Computed values

Within HSE06, Ga6BN2As5 (Cm) is found to have a calculated band gap of 0.96 eV.
Within PBEsol, Co2Ag2CuNi (C2/m) is found to have a lowest optical phonon at the zone centre (negative if imaginary) of 39.06 cm⁻¹.
Co3Ag2Cu (C2/m) (at the lattice parameters of Co3Pt2Cu) was studied in vdW-DF-cx, where its density of states within about 0.2 eV of the Fermi level equals 0.858 states/eV per atom, its spin polarisation near the Fermi level equals -61.44 % and its largest spin moment on one atom equals 1.608 μB.
Within PET-MAD-S 1.6 (machine-learned potential), SrPbMgH6 (P3m1) is found to have a formation energy of -0.10 eV per atom.
Within r²SCAN+D3(BJ), ZrNbI6 (P-31m) (at the lattice parameters of ZrVI6) (remark: doubtful: a missing or small moment may come from starting with too little spin, or none) is found to have a density of states within about 0.2 eV of the Fermi level of 1.144 states/eV per atom.
Ni9GaGe2 (P4/mmm) was studied in PBEsol, where its density of states within about 0.4 eV of the Fermi level equals 0.907 states/eV per atom, its spin polarisation near the Fermi level equals -5.84 % and its largest spin moment on one atom equals 0.081 μB.
ordered Ta2.5Nb0.5Si2 (P4/m) was studied in HSE06, where its calculated band gap equals 0.00 eV.
Within PET-OMat-S (machine-learned potential), Pd2CuGa (P4/mmm) (-0.8% (001) biaxial strain) is found to have a lowest optical phonon at the zone centre (negative if imaginary) of 110.2 cm⁻¹.
Within BEEF-vdW, HfPtS3Te (P3m1) is found to have an electron effective mass of 0.72 electron masses.
Within TPSS, face-centered cubic metallic rhodium is found to have a density of states within about 0.2 eV of the Fermi level of 1.317 states/eV per atom and a mean Fermi velocity of 6.073 10⁵ m/s.
BaAgCu2 (R-3m) was studied in HSE06, where its elastic constant C13 equals 16.99 GPa, its elastic constant C33 equals 64.32 GPa, its elastic constant C44 equals 10.74 GPa, its Poisson's ratio (Hill average) equals 0.338, its longitudinal speed of sound in a polycrystal equals 3.164 km/s and its transverse speed of sound in a polycrystal equals 1.567 km/s.
In5N3As2 (R3m) was studied in PET-OMat-S (machine-learned potential), where its volume equals 20.8 Å³ per atom.
In the lab, unstrained SiO2 (phase not stated) shows a band gap of 9.0 eV (indirect). Within HSE06, orthorhombic tridymite (silicon(IV) oxide) (C2221) (+1% uniaxial strain parallel to [100]) is found to have a calculated band gap of 7.36 eV.
Experiment gives MgSiO3 (enstatite, Pbca) a formation enthalpy of -1548.9 kJ/mol, or -3.2107 eV/atom (298 K). CaIrO3-type magnesium metasilicate was studied in WC (remark: doubtful: it includes the strain energy of another functional's geometry), where its formation energy equals -2.77 eV per atom.
Within PBEsol, MnRh2Ga (Fm-3m) (++−− spin pattern) is found to have a calculated band gap of 0.00 eV.
Co4Ni3 (I4/mmm) was studied in MACE-MPA-0 (machine-learned potential) (remark: without LO-TO splitting), where its highest zone-center phonon equals 251 cm⁻¹.
When CO2 (alpha-CO2 (cubic), Pa-3) is measured, the highest zone-centre phonon is 2344 cm⁻¹ (film, 65 K, infrared transmission spectroscopy). CO2 (Pbcn) (-0.75% biaxial strain in the (100) plane) was studied in r²SCAN+D3(BJ) (remark: without LO-TO splitting), where its highest zone-center phonon equals 2404 cm⁻¹.
Within PBEsol, ordered Mg0.25Zn0.75S0.5Se0.5 (Cmm2) is found to have a bulk modulus of 66 GPa.
Within r²SCAN+rVV10, C6H8Cl2N2Ni (P2/c) (at p = 6 GPa) is found to have a longest distance from Cl to its first shell of neighbours of 2.153 Å and a change in volume of -17.29 %.
Within SevenNet-l3i5 (machine-learned potential), HfNi3 (Pmmn) is found to have a bulk modulus of 189 GPa.
BaSrMgS2I2 (Cmcm) was studied in PET-OMat-S (machine-learned potential), where its shear modulus (Hill average) equals 15.67 GPa, its Young's modulus (Hill average) equals 39.88 GPa, its highest zone-centre vibration of the computed cell equals 352.7 cm⁻¹, its energy relative to the I4mm order equals 1.803 meV/atom, its Poisson's ratio (Hill average) equals 0.272 and its longitudinal speed of sound in a polycrystal equals 3.424 km/s.
Within r2SCAN, HfNbTaTiC4 (P-1) (-0.8% biaxial strain in the (100) plane) is found to have a volume of 11.1 Å³ per atom.
Within rVV10, C2HgN2 (I-42d) is found to have an electron effective mass of 1.23 electron masses.
Within MACE-MPA-0 (machine-learned potential), Mg7Pb (P-6m2) is found to have a shear modulus (Hill average) of 14.79 GPa, a Young's modulus (Hill average) of 39.11 GPa, an elastic constant C11 of 54.47 GPa, an elastic constant C12 of 26.75 GPa, an elastic constant C13 of 26.23 GPa and an elastic constant C33 of 62.91 GPa.